Computed values

AlN (aluminum nitride) in P-6m2, no. 187 was studied in GW (G₀W₀@PBE), where its theoretical minimum direct energy gap equals 2.593 eV. Measurements on AlN (F-43m) find a smallest direct gap of 5.93 eV (film, spectroscopic ellipsometry). ordered CdS<sub>0.25</sub>Se<sub>0.5</sub>Te<sub>0.25</sub> in P3m1, no. 156 was studied in HSE06, where its theoretical minimum direct energy gap equals 0.774 eV. Within HSE06, hexagonal-diamond germanium in P6<sub>3</sub>/mmc, no. 194 (at 4.5 GPa) is found to have a theoretical minimum direct energy gap of 0.490 eV. rhombohedral tungsten disulfide (under uniaxial strain of +1.6% in the [11-20] direction, other dimensions fixed) was studied in HSE06@PBE, where its theoretical minimum direct energy gap equals 2.318 eV. As measured, unstrained WS2 (3R, R3m) has a smallest direct gap of 2.06 eV (77 K, A exciton transition energy, exciton binding not added). NaSbBr<sub>2</sub>Cl<sub>2</sub> in Pm, no. 6 (under biaxial strain of +3% in the (100) plane, other dimensions fixed) was studied in PBE0@PBE, where its theoretical minimum direct energy gap equals 3.653 eV. Si<sub>2</sub>CO<sub>6</sub> in C2, no. 5 (under uniaxial strain of +2.4% in the [010] direction, other dimensions fixed) was studied in HSE06@PBE, where its theoretical minimum direct energy gap equals 8.429 eV. CuGaSi<sub>2</sub>O<sub>6</sub> in C2/c, no. 15 was studied in HSE06, where its theoretical minimum direct energy gap equals 3.889 eV. Within MS2, MoCr<sub>2</sub>Si<sub>6</sub> in C222, no. 21 is found to have a theoretical minimum direct energy gap of 0.799 eV. Within PBE, vacancy-ordered double perovskite Cs2TeCl6 in Fm-3m is found to have a theoretical minimum direct energy gap of 2.745 eV. SiC7 in P-43m (+1.6% biaxial strain in the (001) plane) was studied in HSE06, where its theoretical minimum direct energy gap equals 3.605 eV. Within GW (G₀W₀@PBEsol), ordered ScGa<sub>0.5</sub>Al<sub>0.5</sub>O<sub>3</sub> in R3, no. 146 is found to have a theoretical minimum direct energy gap of 7.004 eV. beta-platinum(II) iodide was studied in LDA, where its theoretical minimum direct energy gap equals 0.880 eV. Within GLLB-SC, K<sub>2</sub>AgAsI<sub>6</sub> in Fm-3m, no. 225 (at 2 GPa) is found to have a theoretical minimum direct energy gap of 1.379 eV. ordered MoSe<sub>1.5</sub>Te<sub>0.5</sub> in P3m1, no. 156 was studied in LAK, where its theoretical minimum direct energy gap equals 1.147 eV. Experimentally, MoSe1.5Te0.5 (alloy, P63/mmc) has an optical gap of 1.42 eV (1 layer, photoluminescence peak). ordered AlSe<sub>0.75</sub>S<sub>0.25</sub> in P3m1, no. 156 was studied in r²SCAN, where its theoretical minimum direct energy gap equals 2.716 eV. ordered Mg<sub>0.5</sub>Cd<sub>0.5</sub>Se in P3m1, no. 156 was studied in PBEsol, where its theoretical minimum direct energy gap equals 1.410 eV. Al4NPAs2 in Cm was studied in HSE06@PBE, where its theoretical minimum direct energy gap equals 0.269 eV. double perovskite strontium zinc tungstate in P2<sub>1</sub>/c, no. 14 (+1.5% isotropic strain within the (001) plane) was studied in HSE06, where its theoretical minimum direct energy gap equals 4.661 eV. Within GLLB-SC, ordered Si<sub>0.25</sub>Ge<sub>0.75</sub>O<sub>2</sub> in Immm, no. 71 (+1.5% isotropic strain within the (001) plane) is found to have a theoretical minimum direct energy gap of 3.890 eV. ordered MgS<sub>0.5</sub>Se<sub>0.5</sub> in P3m1, no. 156 (under uniaxial strain of +2% in the [0001] direction, other dimensions fixed) was studied in GW (G₀W₀@PBE), where its theoretical minimum direct energy gap equals 4.269 eV. Within LDA, In<sub>2</sub>AlP<sub>2</sub>As in P3m1, no. 156 is found to have a theoretical minimum direct energy gap of 0.440 eV. Within HSE06, ScPb<sub>2</sub>NbO<sub>6</sub> in P4/mmm, no. 123 is found to have a theoretical minimum direct energy gap of 2.357 eV. In the lab, ScPb2NbO6 (alloy, Pm-3m) shows a band gap of 3.2 eV (optical absorption edge). Within vdW-DF-C09, 2H-silicon carbide in P6<sub>3</sub>mc, no. 186 (starting from the wurtzite structure) is found to have a theoretical minimum direct energy gap of 3.877 eV. Experimentally, SiC (cubic, F-43m) has a smallest direct gap of 6.0 eV (300 K). Within HSE03, valentinite (antimony trioxide) is found to have a theoretical minimum direct energy gap of 2.605 eV. When it is measured, the optical gap is 3.3 eV (orthorhombic). Zr<sub>3</sub>Ni<sub>3</sub>Sb<sub>4</sub> in I-43d, no. 220 (at 2.5 GPa) was studied in HSEsol (remark: doubtful: the step to a band edge, which was taken from another method's bands, may not hold here), where its theoretical minimum direct energy gap equals 0.963 eV. 2H-tungsten diselenide was studied in PBE0@PBE, where its theoretical minimum direct energy gap equals 2.811 eV. As measured, WSe2 (P63/mmc) has a smallest direct gap of 1.73 eV (2H). ordered Mg<sub>0.5</sub>Zn<sub>0.5</sub>O in R3m, no. 160 was studied in PBE0, where its theoretical minimum direct energy gap equals 3.901 eV. Experimentally, Mg0.5Zn0.5O (alloy, P63mc) has a band gap of 4.5 eV (film). K<sub>4</sub>ZnAs<sub>2</sub> in C222<sub>1</sub>, no. 20 was studied in HSE06@PBE, where its theoretical minimum direct energy gap equals 1.481 eV. Within HSE06@PBE, ordered Na<sub>0.5</sub>Li<sub>0.5</sub>S in P3m1, no. 156 (-0.75% isotropic strain within the (0001) plane) is found to have a theoretical minimum direct energy gap of 2.207 eV. Within PBEsol, arsenopyrite (iron arsenic sulfide) is found to have a theoretical minimum direct energy gap of 0.919 eV. In experiments on FeAsS (P21/c), the band gap is 0.78 eV. A 2D slab of ordered SnS<sub>0.5</sub>Se<sub>0.5</sub> (uniaxially strained by +2.4% along a shortest lattice vector, transverse dimensions unchanged) was studied in HSE06@PBE, where its theoretical minimum direct energy gap equals 1.349 eV. Within HSE06@PBE, SiSe<sub>2</sub> (silicon diselenide) in I-42d, no. 122 is found to have a theoretical minimum direct energy gap of 3.463 eV.